1. RbNa2Bi [Fm-3m]: LC-ωPBE calculated minimum direct band gap 4.037 eV
2. La2GaAl2Ge [P-6m2]: SevenNet-0 (machine-learned potential) (remark: without LO-TO splitting) top zone-centre optical mode 298 cm^-1
3. Rb2PdF2I2 [Pmm2]: PBEsol average electron effective mass 0.82 mₑ
4. LiAuP2 [C2/m]: optB88-vdW volume 19.2 Å³ per atom
5. SrMgCu2 [R3m]: PBEsol (remark: without LO-TO splitting) top zone-centre optical mode 232 cm^-1
6. TaZr2CN2 [I4mm]: PET-OMAD-S (machine-learned potential) G_Hill 140.1 GPa, Hill Young's modulus EH 355.2 GPa, stiffness matrix element C11 420.5 GPa, stiffness matrix element C12 235.8 GPa, stiffness matrix element C13 111.5 GPa, stiffness matrix element C33 533.0 GPa
7. Sb2S2Se [R-3m], -1.5% biaxial strain in the (0001) plane: LDA (VWN) calculated minimum direct band gap 0.578 eV; vs lab value: Sb2S2Se (alloy, Pnma): band gap 1.42 eV (film, optical transmission)
8. gallium(II) sulfide [R3m]: SOGGA (remark: doubtful: it includes the strain energy of another functional's geometry) E_f -0.64 eV per atom; vs lab value: GaS (P63/mmc): formation enthalpy -1.085 eV/atom (298 K)
9. zinc metavanadate [Amm2], +2% biaxial strain in the (001) plane, other dimensions held: EV93 average electronic part of the relative permittivity 3.884, long-wavelength refractive index n∞ averaged over polarisation directions 1.971
10. Zr3RhIn3Ge2 [P-62m]: PET-MAD-S 1.6 (machine-learned potential) lowest ω_opt(Γ) (< 0 if imaginary) 71.24 cm^-1
11. ordered YNi2SiAs0.5P0.5 [Amm2]: r²SCAN calculated band gap 0.00 eV
12. MgHfIrAl [F-43m]: vdW-DF3-opt1 volume 16.2 Å³ per atom